D022 MoNi3 (I4/mmm); DFT (PBEsol); ρ_calc: 9.868 g/cm^3; average nearest-neighbour interatomic distance: 2.500 Å; lattice constant a: 3.536 Å; c-axis length: 7.323 Å; average nearest-neighbor distance at the 12-coordinate Ni site: 2.530 Å
AuRb5I4 (I4/mmm), (001) plane strained biaxially by +1%; DFT (PBEsol); total energy per atom referenced to zero strain: 0.831 meV atom⁻¹; ⟨σ∥⟩ (tension positive): 0.274 GPa
AlSr2O3H (I4mm), (110) plane strained biaxially by +3%; DFT (PBEsol); average volume per atom: 13 Å³ per atom
GaInZnSe4 (I-4); WC; heat of formation: -0.6 eV/atom
Si3GeO8 (C2); PET-OMAD-S (machine-learned potential); compression modulus: 14 GPa
V2Te (P4/nmm); r2SCAN+D3(BJ); DOS within ~0.2 eV of EF: 0.834 states/eV per atom
IrMnTiHf (P4mm); DFT (PBEsol); average volume per atom: 15 Å³ per atom
magnesium sulfide (P4_2/mnm); DFT-LDA; average volume per atom: 23 Å³ per atom [expt.: MgS (Fm-3m): volume 17.61 Å³/atom (diffraction)]
Co4V4SiGe3 (P-43m), under an applied pressure of 4 GPa; DFT (PBEsol) (remark: without LO-TO splitting); maximum zone-center phonon frequency (no LO-TO splitting): 396 cm⁻¹
RhNb (P4/mmm), (100) plane strained biaxially by +1.6%; SevenNet-l3i5 (machine-learned potential); lowest optical-branch frequency at the BZ center (negative for an imaginary mode): 73.57 cm⁻¹
Ge2Si (P3m1), (0001) plane strained biaxially by -2.25%; DFT (PBEsol); average volume per atom: 21 Å³ per atom
Mn2V3TaTi4 (Amm2), +2% [100] uniaxial strain; BEEF-vdW; average volume per atom: 15 Å³ per atom
R-Nb2O5 (C2/m), +3.6% shear strain between [010] and [001]; r2SCAN meta-GGA (remark: doubtful: two programs disagree under PBEsol); average nearest-neighbour interatomic distance: 1.853 Å; shortest O nearest-neighbour distance: 1.774 Å
Al2Pt2YMg (P-3m1); DFT (PBEsol); theoretical VBM–CBM gap: 0.0 eV
AgSnGaF6 (P312), at 5 GPa; PET-OMat-S (machine-learned potential); average volume per atom: 15 Å³ per atom
rhombohedral aluminum carbide; HSE06 hybrid DFT (remark: without LO-TO splitting); maximum zone-center phonon frequency (no LO-TO splitting): 890 cm⁻¹ [expt.: highest zone-centre phonon 864.4 cm⁻¹ (powder, Raman)]
CdYSi (P-62m); DFT (PBEsol); heat of formation: -0.5 eV/atom
RbCs2PF6 (Fm-3m); DFT (PBEsol); heat of formation: -2.5 eV/atom
IrMoGeSi (P4mm); DFT (PBEsol); compression modulus: 236 GPa
SrZnPtO4 (P2/m); OFR2 (remark: doubtful); hole effective mass mh* harmonically averaged over directions: 1.089 m_0
AuCu2SbSe4 (I-42m); r2SCAN meta-GGA (remark: doubtful: the cell and its end members may not have kept one structure); mixing enthalpy with respect to I-42m Cu3SbSe4 and I-42m Au3SbSe4: 0.374 meV atom⁻¹
ZnMgO2 (P-4m2), under an applied pressure of 10 GPa; r2SCAN meta-GGA; theoretical VBM–CBM gap: 2.7 eV [expt.: Mg0.5Zn0.5O (alloy): band gap 4.5 eV (film, metastable solid solution)]
Al2Cu2Pt3Ag (Fmmm); PET-MAD-S 1.6 (machine-learned potential); heat of formation: -0.6 eV/atom
MoCr5Si2 (P-4m2); r2SCAN meta-GGA; average volume per atom: 12 Å³ per atom
Nb3TaN4 (Cm); r2SCAN meta-GGA; highest Γ-point phonon frequency of the simulation cell: 604.5 cm⁻¹
ScBi2InO6 (R3); DFT (PBEsol); average volume per atom: 14 Å³ per atom
AlGa3As2Sb2 (Pmm2), (100) plane strained biaxially by +1.6%; MACE-MPA-0+D3(BJ) (machine-learned potential); total energy per atom referenced to zero strain: 4.760 meV atom⁻¹; ⟨σ∥⟩ (tension positive): 1.825 GPa
IrNb5 (Cmmm); DFT-LDA; DOS within ~0.2 eV of EF: 0.580 states/eV per atom
AlAgZr2 (I4/mmm); r2SCAN meta-GGA; bulk resistivity at room temperature: 28 μΩ-cm
Ta2Nb3W (R-3m); mBEEF; heat of formation: 0.1 eV/atom
SrFe2O6 (P-31m); HSE06 hybrid DFT (remark: not the ground state; doubtful); electron band mass: 2.43 m_0
ZnPbAs2 (I-42d), on the lattice of ZnGeAs2; HSE06 hybrid DFT; theoretical minimum direct band gap: 0.372 eV